With DFT (r2SCAN), we obtain for KNbO2(10-17) (R-3m) (remark: perhaps lowered by a distortion) a surface energy of 0.31 J/m2.
With DFT (PBEsol), we obtain for Ta3Nb2S2 (I4/mmm) a formation energy of -0.64 eV/atom.
With DFT (r2SCAN), we obtain for La5Nd3O12(110) (I213) a surface energy of 0.99 J/m2.
Calculations on Zn2Al2Se5 (P21) with hybrid DFT (HSE06) yield a theoretical band gap of 3.19 eV.
With hybrid DFT (HSE06), we obtain for SrAg2GeSe4 (I222) a theoretical least direct gap of 0.76 eV.
Calculations on Li2Au3 (P4132) with DFT (r2SCAN) yield a net magnetic moment of 0.00 μB/atom.
Calculations on CsPtGa4Sn2 (P4/mmm) with DFT (r2SCAN) yield a formation energy of -0.32 eV/atom.
Calculations on Na2ScInS4 (R-3m) with DFT (r2SCAN) yield a density of 3.38 g/cm³, an energy above competing phases of 1 meV/atom and a cohesive energy of 4.11 eV/atom.
With DFT (r2SCAN), we obtain for Mn7Pt24Bi (Pm-3m) a bulk modulus of 219 GPa.
Experimentally, VPt3 (I4/mmm) has a formation enthalpy of -110 kJ/mol, or -0.284 eV/atom (direct synthesis calorimetry at 1473 K). With DFT (r2SCAN), we obtain for VPt3 (P63/mmc) a formation energy of -0.50 eV/atom.
With r2SCAN+rVV10, we obtain for K8FeSb7S16 (C2) a volume of 28.7 Å³/atom.
Calculations on the (101) surface of Sm5NiBi2 (I4/mcm) with DFT (r2SCAN) yield a surface energy of 0.80 J/m2.
With vdW-DF-cx, we obtain for Cu2TiTe4 (P-3m1) a theoretical band gap of 0.00 eV.
With DFT (r2SCAN), we obtain for Sc5Hf2Ta3Os10 (I4/mmm) a density of 15.40 g/cm³, an energy above competing phases of -2 meV/atom, a cohesive energy of 7.52 eV/atom and a states at Fermi level of 0.23 per eV per atom.
Calculations on the (100) surface of PtCd (P4/mmm) with DFT (r2SCAN) yield a work function of 4.22 eV.
With DFT (r2SCAN), we obtain for Ga2Ti3O8 (R-3m) (remark: the magnetic order is undecided) a largest atomic moment of 0.23 μB, a magnetisation of 0.07 T, a size of the spin polarisation at Fermi level of 99 % and a lead of parallel spins over the best other order of 1 meV per magnetic atom.
Calculations on CuP15 (P-1) with DFT (r2SCAN) yield a shear modulus of 15 GPa and a Young's modulus of 36 GPa.
With r2SCAN+rVV10, we obtain for Cd30SiSe32 (P-43m) a shear modulus of 14 GPa and a Young's modulus of 39 GPa.
With DFT (r2SCAN), we obtain for Fe2Pd5Pt2 (C2/m) an energy above competing phases of 45 meV/atom.
Calculations on Cd4B6O13 (I-43m) with DFT (r2SCAN) yield a mean electron effective mass of 0.58 m_e.
Calculations on Bi16CuZr15O56 (P1) with DFT (r2SCAN) yield a volume of 14.7 Å³/atom.
Calculations on Mg5RhPd5Pb(001) (P4/mmm) with DFT (r2SCAN) yield a work function of 3.88 eV.
With DFT (r2SCAN), we obtain for AgCu2TaSe4 (P-42m) a theoretical band gap of 1.53 eV.
Calculations on LiMg2AlO4 (Cmmm) with DFT (r2SCAN) yield a shear modulus of 127 GPa and a Young's modulus of 303 GPa.
Calculations on Sc2VO4 (P-1) with DFT (r2SCAN) yield a shear modulus of 88 GPa and a Young's modulus of 226 GPa.
With DFT (r2SCAN), we obtain for Li2PdAu (Fm-3m) a net magnetic moment of 0.00 μB/atom.
With DFT (r2SCAN), we obtain for Mg3ZnS4 (Pmn21) a theoretical least direct gap of 3.77 eV.
Calculations on LiScPd2 (Fm-3m) with DFT (r2SCAN) yield a net magnetic moment of 0.00 μB/atom.
Calculations on Au4In3Sb3 (P3m1) with DFT (r2SCAN) yield a bulk modulus of 78 GPa.
Calculations on Ca3Y2Si3O12 (Ia-3d) with DFT (r2SCAN) yield a formation energy of -3.44 eV/atom.
Calculations on Ca2MnN2 (C2/m) with hybrid DFT (HSE06) yield a theoretical least direct gap of 0.65 eV.
Calculations on InAl2N3 (P63mc) with r2SCAN+rVV10 yield a net magnetic moment of 0.00 μB/atom.